Simulation summary

r2SCAN+rVV10 gives CsCuCl3 (cesium copper trichloride) (I4/mmm) an energy of formation of -1.47 eV per atom.
r2SCAN+rVV10 predicts that zinc-blende cadmium sulphide has an energy of formation of -0.78 eV per atom. As measured, CdS (F-43m) has a formation enthalpy of -148 kJ/mol, or -0.765 eV per atom (give or take 0.022, at 298 K, by oxide melt solution calorimetry).